First-principles data

At the r2SCAN meta-GGA level, double perovskite Cs2TlAgBr6 shows a volume of 34.7 Å³ per atom. According to HSE06+D3, rock-salt HoN (remark: 4f levels left out) has a calculated band gap of 0.82 eV. As measured, HoN (Fm-3m) has a smallest direct gap of 1.48 eV (film, optical spectroscopy). According to PBE0, Cu3SbSe4 (I-42m) has a bulk modulus of 60 GPa. According to r2SCAN meta-GGA, CaMgSiO4 olivine has an isotropic shear modulus of 59.1 GPa, an isotropic Young's modulus of 150 GPa, an isotropic Poisson's ratio of 0.274, an elastic constant C11 of 156 GPa, an elastic constant C12 of 80.4 GPa and an elastic constant C13 of 61.3 GPa. Experimentally, it has a shear modulus of 55.2 GPa (monticellite (olivine), single crystal, 298 K, isotropic average). At the vdW-DF3-opt2 level, D03 Fe3Al shows an isotropic shear modulus of 81.1 GPa, an isotropic Young's modulus of 213 GPa, an isotropic Poisson's ratio of 0.310, an elastic constant C11 of 230 GPa, an elastic constant C12 of 165 GPa and an elastic constant C13 of 165 GPa. Experiment gives it a Young's modulus of 140 GPa (DO3, nominal Fe3Al, alloy listed with about 2.5 wt% Cr and 1 wt% Nb), a C11 of 179 GPa (sound velocities) and a C12 of 131 GPa (298 K). According to r2SCAN meta-GGA, chalcopyrite CdGeAs2 (I-42d) has a lattice constant a of 5.982 Å and a lattice constant c of 11.297 Å. Experiment gives it a = 5.943, c = 11.217 Å (tetragonal). According to MS2, BaSrTi2O6 (Fm-3m, No. 225) has a lattice constant a of 7.896 Å. At the r2SCAN meta-GGA level, CrCl2 (Pnnm, No. 58) shows a formation energy of -1.41 eV per atom. In experiments on it, the formation enthalpy is -94.56 kcal/mol (298 K). At the B3LYP level, (NH4)6Sb4(SO4)3F12 (P3) (remark: it relaxed far from the starting structure) shows a volume of 11.4 Å³ per atom. At the revTPSS level, monoclinic ZnAs2 shows a calculated least direct gap of 0.34 eV. When it is measured, the band gap is 0.92 eV. According to LAK, Ba4Ru3O10 (Cmce) has a spin moment of Ru of 1.32 μB. Measurements on it find an ordered moment of 1 μB (for Ru, neutron powder diffraction). At the r2SCAN meta-GGA level, hexagonal ReB2 shows a bulk modulus of 354 GPa. Measurements on ReB2 (P63/mmc) find a bulk modulus of 383 GPa (hexagonal ReB2 type, 295 K, resonant ultrasound spectroscopy).